At the HSE06+D3 level, triclinic C4H8N2O2Se in P-1 shows a lattice parameter a of 5.921 Å, a cell parameter along the b axis of 7.130 Å, a c-axis length of 8.662 Å, a calculated density of 1.927 g/cm³, a mean distance to the closest neighbouring atom of 1.168 Å and a minimum first-shell coordination distance d_min of Se of 1.890 Å.
According to DFT (PBEsol), monoclinic Sc-Fe-Co-Al compound Sc2Fe2CoAl in C2/m has a lattice parameter a of 8.564 Å, a cell parameter along the b axis of 4.917 Å, a c-axis length of 4.901 Å, a calculated density of 5.624 g/cm³, a mean distance to the closest neighbouring atom of 2.586 Å and a β angle of the conventional unit cell of 124.6 degrees.
At the DFT (PBEsol) level, AgAu2Pb in Cmc21 shows a lattice parameter a of 3.316 Å, a cell parameter along the b axis of 10.90 Å, a c-axis length of 8.851 Å, a calculated density of 14.72 g/cm³, a mean distance to the closest neighbouring atom of 2.833 Å and a minimum first-shell coordination distance d_min of Ag of 2.813 Å.
According to r²SCAN+rVV10, SnPt2MoSe8 in P2/m has a lattice parameter a of 6.504 Å, a cell parameter along the b axis of 3.682 Å, a c-axis length of 11.36 Å, a calculated density of 7.551 g/cm³, a mean distance to the closest neighbouring atom of 2.541 Å and a β angle of the conventional unit cell of 91.12 degrees.
According to r2SCAN meta-GGA, InAlPAs in Pmm2 has a lattice parameter a of 4.080 Å, a cell parameter along the b axis of 4.094 Å, a c-axis length of 11.60 Å, a calculated density of 4.246 g/cm³ and a mean distance to the closest neighbouring atom of 2.478 Å.
At the HSE06 hybrid DFT level, tetragonal silver cadmium aluminum sulfide AgCd2AlS4 in I-42m shows a lattice parameter a of 8.241 Å, a cell parameter along the b axis of 8.241 Å, a c-axis length of 11.03 Å, a calculated density of 4.326 g/cm³ and a mean distance to the closest neighbouring atom of 2.372 Å.
In the lab, YS2 (phase not stated) shows a density of 4.35 g/cm³ (x-ray). According to DFT (PBEsol), monoclinic yttrium sulfide YS2 in P2_1/c has a lattice parameter a of 7.819 Å, a cell parameter along the b axis of 3.840 Å, a c-axis length of 7.718 Å, a calculated density of 4.386 g/cm³, a mean distance to the closest neighbouring atom of 2.548 Å and a β angle of the conventional unit cell of 90.03 degrees.
According to r²SCAN+rVV10, rhombohedral Ni2AsI in R3m has a lattice parameter a of 3.691 Å, a c-axis length of 20.40 Å, a calculated density of 6.607 g/cm³, a mean distance to the closest neighbouring atom of 2.357 Å, a minimum first-shell coordination distance d_min of As of 2.305 Å and a maximum first-shell bond length around arsenic of 2.310 Å.
According to r2SCAN meta-GGA, monoclinic Ti-Al compound Ti3Al7 in C2/m ((001) in-plane biaxial strain of -1.2%) has a lattice parameter a of 14.31 Å, a cell parameter along the b axis of 3.848 Å, a c-axis length of 5.661 Å, a calculated density of 3.591 g/cm³, a mean distance to the closest neighbouring atom of 2.706 Å and a minimum first-shell coordination distance d_min of Ti of 2.695 Å.
According to r2SCAN meta-GGA, monoclinic W-Mo compound WMo6 in C2/m has a lattice parameter a of 18.13 Å, a cell parameter along the b axis of 4.464 Å, a c-axis length of 2.737 Å, a calculated density of 11.45 g/cm³, a mean distance to the closest neighbouring atom of 2.732 Å and a β angle of the conventional unit cell of 95.74 degrees.
According to r2SCAN meta-GGA, Lu2IrCo in P4/mmm (at 5 GPa) has a lattice parameter a of 4.639 Å, a c-axis length of 3.277 Å, a calculated density of 14.15 g/cm³, a mean distance to the closest neighbouring atom of 2.840 Å, a minimum first-shell coordination distance d_min of Co of 2.840 Å and a maximum first-shell bond length around cobalt of 2.840 Å.
When MnCo2Ge (Fm-3m) is measured, a = 5.75 Å (polycrystal, X-ray diffraction). According to r2SCAN meta-GGA, MnCo2Ge in Fm-3m has a lattice parameter a of 5.686 Å, a calculated density of 8.866 g/cm³, a mean distance to the closest neighbouring atom of 2.462 Å, a minimum first-shell coordination distance d_min of Ge of 2.462 Å and a maximum first-shell bond length around germanium of 2.462 Å.
At the r2SCAN meta-GGA level, tetragonal Zr-Ru-Au compound Zr4RuAu in P4/mmm shows a lattice parameter a of 3.276 Å, a c-axis length of 11.24 Å, a calculated density of 9.125 g/cm³ and a mean distance to the closest neighbouring atom of 2.910 Å.
At the HSE06+D3 level, triclinic C9H8BrNS in P-1 (remark: doubtful: the cell's symmetry or starting geometry may have kept it from a lower structure) shows a lattice parameter a of 7.497 Å, a cell parameter along the b axis of 7.947 Å, a c-axis length of 9.593 Å and a calculated density of 1.710 g/cm³.
At the r2SCAN meta-GGA level, MnGaAl in P42/mmc shows a lattice parameter a of 4.299 Å, a c-axis length of 5.267 Å, a calculated density of 5.175 g/cm³ and a mean distance to the closest neighbouring atom of 2.521 Å.
According to DFT (PBEsol), trigonal indium manganese vanadium fluoride InMnVF6 in P312 has a lattice parameter a of 5.497 Å, a c-axis length of 5.663 Å, a calculated density of 3.751 g/cm³ and a mean distance to the closest neighbouring atom of 2.059 Å.
According to r2SCAN meta-GGA, tetragonal iridium platinum palladium silicide IrPtPdSi3 in P4mm (20 GPa) has a lattice parameter a of 2.789 Å, a c-axis length of 9.851 Å, a calculated density of 12.52 g/cm³, a mean distance to the closest neighbouring atom of 2.556 Å and an average nearest-neighbor distance at the 8-coordinate Ir site of 2.541 Å.
At the DFT (PBEsol) level, tetragonal Hf-Zr-Cu compound HfZr2Cu in P4/mmm shows a lattice parameter a of 3.137 Å, a c-axis length of 7.852 Å, a calculated density of 9.124 g/cm³ and a mean distance to the closest neighbouring atom of 2.897 Å.
According to r²SCAN+D3(BJ), C8H6N2O2Se4 in P-1 (+0.8% biaxial strain in the (100) plane) (remark: doubtful) has a lattice parameter a of 4.648 Å.
At the r2SCAN meta-GGA level, V2WN3 in P3 (-1% biaxial strain in the (0001) plane) shows a lattice parameter a of 4.938 Å, a c-axis length of 5.488 Å, a calculated density of 9.390 g/cm³, a mean distance to the closest neighbouring atom of 1.961 Å, a minimum first-shell coordination distance d_min of V of 1.891 Å and a maximum first-shell bond length around vanadium of 2.062 Å.
According to r2SCAN meta-GGA, monoclinic Ni-Sn compound Ni5Sn in C2/m (spin-unpolarized) has a lattice parameter a of 7.945 Å, a cell parameter along the b axis of 3.652 Å, a c-axis length of 5.139 Å, a calculated density of 9.613 g/cm³ and a mean distance to the closest neighbouring atom of 2.460 Å.
At the r2SCAN meta-GGA level, orthorhombic gold silver indium antimonide Au3AgIn3Sb2 in C222_1 shows a lattice parameter a of 6.669 Å, a cell parameter along the b axis of 19.65 Å, a c-axis length of 6.599 Å, a calculated density of 9.882 g/cm³ and a mean distance to the closest neighbouring atom of 2.809 Å.
At the r2SCAN meta-GGA level, MgAuSb in F-43m shows a lattice parameter a of 6.473 Å, a calculated density of 8.402 g/cm³, a mean distance to the closest neighbouring atom of 2.803 Å, a minimum first-shell coordination distance d_min of Au of 2.803 Å and a maximum first-shell bond length around gold of 2.803 Å.
According to DFT (PBE), VMn11B2C2 in Amm2 has a lattice parameter a of 13.12 Å, a cell parameter along the b axis of 2.770 Å and a c-axis length of 8.323 Å.